PET-OMat-S+D3(BJ) (machine-learned potential) predicts that CaMgAsI in R-3m has a bulk modulus of 28 GPa. PBEsol predicts that TiZrV2N4 in P3m1 has a ΔE_f of -1.40 eV per atom. PET-OMAD-S (machine-learned potential) gives TiSiC2 in Pmn21 (remark: without LO-TO splitting) a highest Γ-point phonon frequency of 743 1/cm. MACE-MPA-0 (machine-learned potential) gives AgAlGeSe₃S in P1 a bulk modulus of 31 GPa. r2SCAN+SOC predicts that ordered TiTa₀.₅Nb₀.₅Cu₄ in C2/m ((010) in-plane biaxial strain of +1%) has a mean density of states in a window of roughly ±0.4 eV centred on E_F of 0.422 states/eV per atom. PET-OMAD-S (machine-learned potential) gives BaYAgSTe₂ in Cmcm a ΔE_f of -1.40 eV per atom. r2SCAN predicts that GaAlAsBi in R3m has a mean density of states in a window of roughly ±0.2 eV centred on E_F of 0.043 states/eV per atom. PET-OMat-S (machine-learned potential) gives B-V₂O₅ ((010) in-plane biaxial strain of +3%) an average volume per atom of 11.1 A^3/atom. Experimentally, unstrained V2O5 (Pmmn) has a volume of 12.80 Å³/atom (292 K, diffraction). AM05 predicts that ordered Mg₀.₅Zn₀.₅Se in R3̄m (remark: doubtful: the gap is so narrow that the bands may be inverted) has an electron effective mass of 0.22 mₑ. HSE06 gives Ba₂TlVO₆ in Fm3̄m a ΔE_f of -2.24 eV per atom. LDA predicts that Cu2CdTiS2Se2 in Fmm2 has an electron effective mass of 0.81 mₑ. HSE03 gives CoNi₅ in P4/mmm a mean density of states in a window of roughly ±0.2 eV centred on E_F of 0.425 states/eV per atom, a spin polarisation near the Fermi level of -54.86 % and a maximum spin magnetic moment on a single atom of 2.207 Bohr magnetons. PBEsol predicts that ZnHg3Se4 in I-42m has an elastic stiffness c44 of 25.15 GPa, a polycrystalline Poisson's ratio ν (Hill average) of 0.358, a longitudinal sound velocity v_l (polycrystalline) of 3.203 km/s, a transverse elastic wave velocity in the polycrystal of 1.507 km/s and a Debye characteristic temperature from elastic data of 168.2 K. PBEsol predicts that Sc₂ZrZnC in P4/mmm has an average volume per atom of 17.6 A^3/atom. r2SCAN predicts that Au₂Cu in Immm (fixed Au₂Ag cell) has a calculated band gap of 0.00 eV. HSE06 gives IrCu2Al in I4/mmm (on the lattice of NiCu2Al) a mean density of states in a window of roughly ±0.2 eV centred on E_F of 0.340 states/eV per atom and a mean Fermi velocity ⟨v_F⟩ of 7.610 10⁵ m/s. BEEF-vdW gives ordered Ba₀.₅Ca₀.₅ZnIn in P3̄m1 an average volume per atom of 28.7 A^3/atom. r2SCAN+rVV10 gives Sn₃Ge₃Se₂Te₄ in Cm (at 4.5 GPa) an average volume per atom of 25.6 A^3/atom. PBEsol gives Sc₄Ga₃N₇ in R3̄m an average volume per atom of 10.4 A^3/atom. r2SCAN predicts that AlB4N5 in I-4m2 (+2% uniaxial strain along [110]) has a calculated band gap of 3.79 eV. HSE12s predicts that ScAlIn in F4̄3m (remark: without LO-TO splitting) has a highest Γ-point phonon frequency of 301 1/cm. PET-MAD-S 1.6+D3(BJ) (machine-learned potential) gives Au₃NbTe₄ in P4̄3m a longitudinal sound velocity v_l (polycrystalline) of 2.718 km/s, a transverse elastic wave velocity in the polycrystal of 1.466 km/s and a Debye characteristic temperature from elastic data of 157.7 K. mBEEF gives ordered BaTe₀.₅SeS₀.₅ in P1 an average volume per atom of 35.5 A^3/atom. HSE06 predicts that B₂NAs in P4̄m2 (ε_[001] = -1.6%, uniaxial) has a calculated min. direct gap of 0.641 eV, an E_strain of 3.351 meV atom⁻¹ and a longitudinal stress in uniaxial tension (+) or compression (−) of -6.932 GPa.